1. La2Cl3I3 [Amm2], -0.75% uniaxial strain along [100]: PBE+D3(BJ) unit-cell parameter a 9.379 Å, lattice parameter b 4.324 Å, cell length c 12.35 Å, density 5.073 g/cm3, nearest-neighbor distance averaged over all atoms 3.028 Å, shortest center-to-vertex distance in the I coordination polyhedron 3.265 Å
2. Al3PAsSb [Cm, monoclinic], under biaxial strain of +1.5% in the (001) plane: GW (G₀W₀@PBE) theoretical bandgap 1.58 eV
3. Mg4As2S [P4/mmm]: PET-OMat-S (machine-learned potential) single-crystal elastic constant C11 104.2 GPa, single-crystal elastic constant C12 23.33 GPa, single-crystal elastic constant C13 24.08 GPa, single-crystal elastic constant C33 135.5 GPa, single-crystal elastic constant C44 31.01 GPa
4. Cu2InScO4 [C2/m], on the lattice of Cu2InAlO4: DFT (PBE) average electron effective mass 0.51 m0
5. beta-Ge3N4 [P63/m]: r2SCAN meta-GGA cell volume per atom 12.3 Å³/atom
6. GeSnO4 [P-3m1], at 2 GPa: rigid-ion Morse (force field) cell volume per atom 24.0 Å³/atom
7. Cd4ZnTe5 [R3m]: DFT (PBEsol) theoretical direct gap E_g,dir 0.630 eV [experimental value: Cd4ZnTe5 (alloy, F-43m): band gap 1.57 eV (300 K, optical transmission cut-on)]
8. Li3BiS3 [R3c], at 15 GPa: DFT (PBEsol) cell volume per atom 14.6 Å³/atom
9. Cd3BiO8 [R-3m, rhombohedral]: DFT (PBEsol) (remark: doubtful) density of states N(E) averaged over approximately E_F ± 0.4 eV 1.223 states/eV per atom
10. ordered In1.5Al0.5O3 [R3, rhombohedral], under biaxial strain of +2% in the (10-10) plane: DFT-LDA cell length c 14.21 Å, density 6.732 g/cm3, nearest-neighbor distance averaged over all atoms 1.990 Å, shortest center-to-vertex distance in the O coordination polyhedron 1.904 Å, distance from oxygen to the furthest atom in its first coordination sphere 2.306 Å, strain component in the direction normal to (10-10) -1.644 %
11. LiAgS2 [Pnnm, orthorhombic], -0.75% strain applied along the [001] axis: DFT (PBEsol) unit-cell parameter a 6.096 Å, lattice parameter b 6.686 Å, cell length c 3.521 Å, density 4.141 g/cm3, nearest-neighbor distance averaged over all atoms 2.438 Å, shortest center-to-vertex distance in the Ag coordination polyhedron 2.386 Å
12. Ru2Rh3Co3 [P3m1]: WC net magnetic moment μ 0.73 μB/atom
13. Ga2SbAs3 [Imm2]: SCAN (remark: doubtful: it includes the strain energy of another functional's geometry) heat of formation -0.04 eV per atom
14. SnSiO4 [F-43m]: LDA+U average electron effective mass 0.48 m0
15. Sr2ZrTiO6 [P4/mmm, tetragonal]: PBE0 theoretical bandgap 4.67 eV
16. NbWS3Se [C2/m, monoclinic], under biaxial strain of +0.75% in the (100) plane: PBE+D3(BJ) ΔE vs. the undeformed cell 1.286 meV/atom, direction-averaged in-plane stress σ_ip (positive for tension) 1.729 GPa
17. Ba4HfSnO8 [C2/m, monoclinic]: DFT (PBEsol) average electron effective mass 0.50 m0
18. ordered Ge0.25Si0.75 [P3m1, trigonal], under biaxial strain of -1% in the (10-10) plane: DFT (PBE) lowest zone-center optical phonon frequency (negative if imaginary) 80.71 cm-1
19. ordered CdSe0.5Te0.5, isolated sheet: DFT-LDA (remark: doubtful) WF 5.24 eV
20. Ge2ZrTiO8 [P2, monoclinic], under biaxial strain of -1.5% in the (001) plane: rigid-ion Morse (force field) ΔE vs. the undeformed cell 5.695 meV/atom, direction-averaged in-plane stress σ_ip (positive for tension) -5.277 GPa
21. BaPbZr2O6 [P4/mmm, tetragonal]: LAK average electron effective mass 0.86 m0
22. Ge3Si2C [P3m1, trigonal], -1.5% biaxial strain parallel to (0001), zero out-of-plane strain: DFT (PBE) nearest-neighbor distance averaged over all atoms 2.197 Å, shortest center-to-vertex distance in the Ge coordination polyhedron 2.002 Å, distance from germanium to the furthest atom in its first coordination sphere 2.430 Å
23. Ag2BaSnS4 [C2/m]: r2SCAN meta-GGA density 5.276 g/cm3, nearest-neighbor distance averaged over all atoms 2.682 Å, unit-cell parameter a 12.42 Å, lattice parameter b 3.974 Å, cell length c 7.740 Å, lattice angle β of the conventional cell 98.50 ° [experimental value: Ag2BaSnS4 (orthorhombic, I222): density 5.022 g/cm³ (X-ray density)]
24. ordered In0.5Ga0.5S [P4/mmm, tetragonal]: PET-MAD-S 1.6 (machine-learned potential) G_H 28.94 GPa, polycrystalline Young's modulus (Hill) 75.13 GPa, single-crystal elastic constant C11 100.8 GPa, single-crystal elastic constant C12 48.92 GPa, single-crystal elastic constant C13 36.73 GPa, single-crystal elastic constant C33 111.9 GPa
25. Lu4Ti3O12 [R-3, rhombohedral]: MACE-MPA-0 (machine-learned potential) cell volume per atom 11.3 Å³/atom
26. L11 PtCu [R-3m, rhombohedral]: MS2 density of states N(E) averaged over approximately E_F ± 0.2 eV 0.429 states/eV per atom, Fermi velocity averaged over the Fermi surface 7.410 10⁵ m/s, relative total energy (P3m1 phase taken as zero) -55.22 meV/atom
27. HfO2 [P-3m1]: HSE06@PBE theoretical direct gap E_g,dir 6.759 eV [experimental value: HfO2 (phase not stated): smallest direct gap 5.9 eV]
28. SrInVO4 [I4mm, tetragonal], under an applied pressure of 5 GPa: WC (remark: doubtful: the cells may be in different spin or electronic states, so their differences needn't come from the stated change) density of states N(E) averaged over approximately E_F ± 0.2 eV 0.325 states/eV per atom
29. AlBNSb [P-6m2, hexagonal]: PBEsol+D3 cell volume per atom 18.6 Å³/atom
30. SiS2 (silicon(IV) sulfide) [P63/mmc, hexagonal]: PET-MAD-S 1.6 (machine-learned potential) (remark: doubtful: it includes the strain energy of another functional's geometry) heat of formation -0.15 eV per atom [experimental value: SiS2 (Ibam): formation enthalpy -250.6 kJ/mol, or -0.8658 eV/atom (298 K)]
31. BaMnSb2 [I4/mmm, tetragonal], under biaxial strain of +3% in the (001) plane: DFT-LDA maximum atom-resolved spin moment 3.650 μ_B [experimental value: BaMnSb2 (I4/mmm): ordered moment 3.95 μB (for Mn, at 4 K, by neutron diffraction, on a single crystal)]
32. CuInF4 [Cmmm, orthorhombic]: r2SCAN meta-GGA maximum atom-resolved spin moment 0.149 μ_B